Computed values

Formula & Symmetry & Case & Theory & Remark & Result & experiment \\
\hline
orthorhombic Ni$_5$PtRuMn & Immm & - & AM05 & - & electronic density of states near the Fermi level (within about 0.4 eV) 1.317 states/eV per atom; spin polarization near the Fermi level -8.52 %; maximum spin magnetic moment on a single atom 3.261 μB & - \\
orthorhombic CuMg$_2$ & Fddd & - & GGA-PBEsol & - & theoretical VBM–CBM gap 0.00 eV & band gap 0 eV (metallic, no gap) \\
YLiOSe & P3m1 & - & MACE-MPA-0 (machine-learned potential) & - & cell volume per atom 19.2 Å3/atom & - \\
monoclinic Al$_3$P$_2$As & Cm & - & MACE-MPA-0 (machine-learned potential) & - & E$_{form}$ -0.58 eV/atom & - \\
cubic caesium hexafluorosilicate (Cs$_2$SiF$_6$) & Fm-3m & - & GGA-PBEsol & - & lowest zone-center optical phonon frequency (negative if imaginary) 61.08 cm-1; direction-averaged optical dielectric constant 2.055; n$_{avg}$ (long-wavelength limit, mean over directions) 1.433; birefringence (n$_e$ − n$_o$) 0.000 & refractive index 1.39 (at 589.3 nm) \\
cubic AlCoMnNb & F-43m & (001) biaxial strain, ε = -0.5% & GGA-PBEsol & - & mass density 7.654 g/cm^3; average nearest-neighbor distance ⟨d$_{NN}$⟩ 2.544 Å; minimum distance from Co to its nearest neighbors 2.544 Å; maximum distance from Co to its first-shell neighbors 2.544 Å; lattice strain Δd/d$_0$ of the (001) planes 0.382 % & - \\
orthorhombic La$_2$ScTaO$_7$ & Cmmm & same cell size and shape as La$_2$LuTaO$_7$ & RPBE & - & conduction-band effective mass 2.14 m0 & - \\
tetragonal Nb$_2$TaC$_3$ & I4/mmm & - & SevenNet-l3i5 (machine-learned potential) & - & elastic modulus C$_{44}$ 118.3 GPa; Hill-averaged Poisson ratio 0.274; polycrystalline longitudinal sound velocity 7.311 km/s; shear sound speed (polycrystalline) 4.079 km/s; Debye temperature from elastic constants 601.2 K & - \\
rhombohedral GaSbSe$_2$Te & R3m & - & MS2 & doubtful: it includes the strain energy of another functional's geometry & E$_{form}$ -0.22 eV/atom & - \\
Rb2Ni3TiF12 & R-3m & - & PBE+U & - & cell volume per atom 15.9 Å3/atom & - \\
monoclinic Ti$_2$ZrHf$_3$N$_6$ & Pm & +1.5% biaxial strain in (001), no Poisson relaxation & GGA-PBE & - & electronic density of states near the Fermi level (within about 0.4 eV) 0.384 states/eV per atom; strain energy 8.662 meV atom⁻¹; half-trace of the in-plane stress tensor (compression negative) 8.224 GPa & - \\
monoclinic W$_3$V$_2$C$_2$N$_3$ & Pm & +3% biaxial strain in (001), no Poisson relaxation & CHGNet 0.3.0 (machine-learned potential) & - & strain energy 30.82 meV atom⁻¹; half-trace of the in-plane stress tensor (compression negative) 15.94 GPa & - \\
Cs5RbBr6 & P2/m & -0.8% uniaxial strain along [100] & GGA-PBE & - & strain energy 0.166 meV atom⁻¹; applied uniaxial stress (σ > 0 for tension) -0.138 GPa & - \\
Zr2N2O & P21/m & - & r²SCAN & - & lowest zone-center optical phonon frequency (negative if imaginary) 38.62 cm-1 & - \\
antiperovskite MgCNi$_3$ & - & - & RPBE & - & E$_{form}$ -0.15 eV/atom & - \\
trigonal PtTi$_2$S$_4$Se$_2$ & P-3m1 & - & r2SCAN+rVV10 & doubtful: it includes the strain energy of another functional's geometry & E$_{form}$ -1.13 eV/atom & - \\
tetragonal ZnAuLa$_2$ & P4/mmm & +2.4% biaxial strain in (001), no Poisson relaxation & r²SCAN & - & theoretical VBM–CBM gap 0.00 eV & - \\
MoW2S9 & Cmmm & at 2 GPa & GFN1-xTB (tight binding) & - & cell volume per atom 26.8 Å3/atom & - \\
RuNb2N3 & P-3m1 & - & GGA-PBE & - & cell volume per atom 10.4 Å3/atom & - \\
tetragonal ordered Mo$_{0.5}$W$_{0.5}$O$_3$ & P4mm & +1.5% uniaxial strain parallel to [100] & GGA-PBEsol & - & cell length c 3.973 Å; mass density 5.584 g/cm^3; average nearest-neighbor distance ⟨d$_{NN}$⟩ 1.809 Å; maximum distance from O to its first-shell neighbors 1.901 Å; mean strain normal to the load axis -0.544 % & - \\
monoclinic Pt$_3$TaSe$_8$ & P2/m & (100) biaxial strain, ε = +3.6% & r²SCAN & - & theoretical VBM–CBM gap 0.00 eV & - \\
orthorhombic Nb$_2$Ti$_3$C$_2$N$_3$ & Imm2 & - & MACE-MPA-0 (machine-learned potential) & - & lowest zone-center optical phonon frequency (negative if imaginary) 113.2 cm-1 & - \\
cubic lanthanum titanium trioxide & Pm-3m & (001) biaxial strain, ε = -1.2% & WC & - & cell volume per atom 11.8 Å3/atom & unstrained LaTiO3 (Pm-3m): volume 12.05 Å³/atom (diffraction) \\
ZrMo2O8 & - & sheet, +2% biaxial strain in its plane & GGA-PBE & - & VBM depth below vacuum 8.72 eV & - \\
monoclinic ordered Ge$_{1.5}$Si$_{1.5}$N$_4$ & C2 & - & HSE03 & - & theoretical VBM–CBM gap 4.24 eV & - \\
chalcopyrite copper gallium selenide & - & - & r²SCAN & - & cell volume per atom 21.8 Å3/atom & volume 21.76 Å³/atom (293 K, diffraction) \\
monoclinic ZrGeSi$_2$O$_8$ & C2/m & at 6 GPa & rigid-ion Morse (force field) & - & cell volume per atom 9.5 Å3/atom & - \\
tetragonal silver indium telluride (AgInTe$_2$) & P-4m2 & at 0.5 GPa & GGA-PBE & without LO-TO splitting & top zone-centre optical mode 167 cm-1 & AgInTe2 (I-42d) at ambient pressure: highest zone-centre phonon 168 cm⁻¹ (far-infrared reflectivity) \\
monoclinic Pt$_3$Fe$_2$Mn & P2/m & - & PET-OMat-S (machine-learned potential) & - & arithmetic mean of the Voigt and Reuss shear moduli 78.37 GPa; E$_{VRH}$ 205.1 GPa; Hill-averaged Poisson ratio 0.308; polycrystalline longitudinal sound velocity 4.407 km/s; shear sound speed (polycrystalline) 2.321 km/s; Debye temperature from elastic constants 318.3 K & - \\
Li2TaNbO6 & R-3 & +1.6% uniaxial strain along [0001] & HSE06@PBE & - & theoretical VBM–CBM gap 4.87 eV & - \\
hexagonal PbZnSc$_4$ & P-6m2 & - & GGA-PBEsol & - & E$_{form}$ -0.30 eV/atom & - \\
MgCd3Te4 & Cm & - & PET-OMat-S (machine-learned potential) & - & cell volume per atom 35.9 Å3/atom & - \\